Calculated properties

r2SCAN run on chalcostibite copper antimony disulfide, -1.5% uniaxial deformation along [100] finished: cell length a = 5.992 Å, unit cell dimension b = 3.800 Å, cell length c = 14.62 Å, volumetric mass density = 4.979 g/cm³, mean NN distance = 2.321 Å, shortest bond length from Cu to its first coordination sphere = 2.274 Å; vs experiment: CuSbS2 (Pnma): a = 6.016, b = 3.797, c = 14.499 Å (diffraction, on the paper's own axes); unstrained CuSbS2 (chalcostibite, Pnma): density 4.95 g/cm³ (natural mineral)
PBEsol run on Pb3SSeTe [I4mm] finished: calculated band-gap energy = 0.29 eV
PBEsol run on Nb2Sb3Ta [I41md, no. 109] (remark: without LO-TO splitting) finished: highest phonon wavenumber at q = 0 (without LO–TO splitting) = 244 cm-1
r2SCAN run on PbTiO3 (PTO) [Pm-3m, no. 221], lattice fixed to that of PbWO3 finished: mean NN distance = 2.166 Å, average nearest-neighbor distance at the 6-coordinate Ti site = 2.001 Å
HSE06 run on BaCaS3Sr [C2/m, no. 12] finished: E_f = -2.29 eV/atom
HSE06 run on Al3AsGaSb3 [Pmm2, no. 25], (100)-plane biaxial strain: +1.5%, cell clamped out of plane (remark: without LO-TO splitting) finished: highest phonon wavenumber at q = 0 (without LO–TO splitting) = 340 cm-1
r2SCAN run on AlAuTe4Zn2 [I-42m, no. 121] finished: softest optical mode frequency at q = 0 (negative if unstable) = 33.56 cm-1
PBEsol run on MgZn2SeTe2 [Imm2], +4.5% shear strain between [100] and [010] finished: energy relative to the unstrained structure = 2.107 meV per atom, shearing stress (τ) = 0.546 GPa